First-principles data

Cd5S3SeTe in R3m, (11-20) surface, 4.2 Å film by PBEsol → average nearest-neighbour interatomic distance 2.506 Å, film thickness measured between the outermost atomic centers 3.206 Å, separation of the closest pair of atoms 2.446 Å
(11-20)-oriented Cd3Se2Te surface in P3m1, 6.6 Å slab by PBEsol → ionization potential 5.48 eV
Pb2SSe in P4/mmm, (110) surface, 12.2 Å film by WC (remark: doubtful: it includes the strain energy of another functional's geometry) → surface formation energy 0.21 J/m2
C in Fmmm, free-standing 2D crystal, 4-layer stack by vdW-DF2 → cleavage energy Ecl 0.42 J/m2
InGa2Sb3 in P3m1, neutral Sb vacancy (next to 1 Ga and 3 In), 24-atom cell by PBE (remark: doubtful: the moment doesn't fit the electron count, so bands are partly filled on this k-mesh) → total magnetization of the cell 0.661 μB, largest on-site spin moment 0.037 μB
ordered Ga0.5Al0.5N in P4/mmm, V(Ga)^0, (001) biaxial strain ε = +0.8%, 32-atom cell, relative to the pure elements by r2SCAN+D3(BJ) (remark: doubtful: it includes the strain energy of another functional's geometry) → formation energy 5.18 eV
(100)-oriented ordered Sn0.5Ge0.5O2 surface in I-4m2, 7.8 Å slab by PBE → electron affinity (EA) 5.33 eV
ordered Li0.5Na0.5AgO in C2/c, Na(Li)^0, 24-atom supercell, referenced to the pure elements by r²SCAN (remark: doubtful: it includes the strain energy of another functional's geometry) → formation energy 0.47 eV
Sn4Ge3Si5 in Cm, neutral Ge-on-Si antisite (site 2 of 5), 36-atom cell by PBEsol → avg. 1NN radial relaxation around the defect (+ outward, − inward) 0.038 Å, maximum host-atom displacement 0.043 Å
(100)-oriented ordered TiSi0.5Ge0.5 surface in C2/m, 11.1 Å slab by PBE → density of states within about 0.2 eV of the Fermi energy 0.603 states/eV per atom
ZrSnHf2Si4O16 in Immm by r²SCAN → hole conductivity effective mass (directional harmonic mean) 1.634 m₀, isotropic shear modulus μ (Hill approximation) 137.5 GPa, E_Hill 351.0 GPa, highest Gamma-point phonon wavenumber of the calculated cell 874.2 cm-1, energy of mixing ΔE_mix (reference states: SnHfSi2O8 and ZrHfSi2O8, both in space group Cmmm) -0.115 meV atom⁻¹
BiSbSeTe2 in R3m, sheet, 1 layer by r2SCAN+D3(BJ) (remark: doubtful) → electron affinity (EA) 4.02 eV
Fe3Ni2 in C2/m by PBE → separation of the closest pair of atoms 2.484 Å
ordered Na0.5Li0.5NbO3 in R3, V(O)^0 (3-fold site), 40-atom supercell, referenced to the pure elements by rev-vdW-DF2 (remark: doubtful: it includes the strain energy of another functional's geometry) → formation energy 5.97 eV
MgSn in Pmmn, (100) surface, 8.9 Å film by LDA → density of states within about 0.2 eV of the Fermi energy 0.456 states/eV per atom
(11-20)-oriented ordered Cd0.5Zn0.5S surface in R3m, 8.0 Å slab by LAK → ionization potential 6.45 eV
ordered Cd0.5Hg0.5Te in R3m by CHGNet 0.3.0 (machine-learned potential) → atomic volume 36.7 A^3/atom
Pt2Si in P31m, V(Si)^0 (9-fold site), supercell of 27 atoms, under platinum-rich conditions by PET-MAD-S 1.6 (machine-learned potential) → formation energy 0.33 eV
Au in Fm-3m, (111) surface, 4.7 Å film by PBE → WF 5.34 eV; vs experiment: work function = 5.31 eV ((111) face)
(001)-oriented orthorhombic PtSi surface, 11.8 Å slab by PET-OMat-S (machine-learned potential) → surface formation energy 1.38 J/m2
Zn2SeTe in P3m1 by r2SCANh → calculated VBM–CBM gap 1.50 eV; vs experiment: ZnSe0.5Te0.5 (alloy, F-43m): band gap = 2.3 eV
ordered NbAs0.5P0.5 in Imm2, Te(P), substituted fraction x = 1/9 by PBE+rVV10L (remark: doubtful: it includes the strain energy of another functional's geometry) → energy of substitution 2.03 eV
ordered Hf0.75Zr0.25S0.75Se1.25 in P3m1, Sc(Hf) (site 3 of 3), substituted fraction x = 1/9 by PBE+D3(BJ) → unit cell dimension a 3.672 Å, cell parameter along the c axis 23.62 Å, mean dopant-site bond length (CN = 6) 2.629 Å, atomic volume change ΔΩ/Ω0 -0.924 %
(110)-oriented MoNiSi surface in F-43m, 7.9 Å slab by PBE → magnetic moment per atom 0.22 μB per atom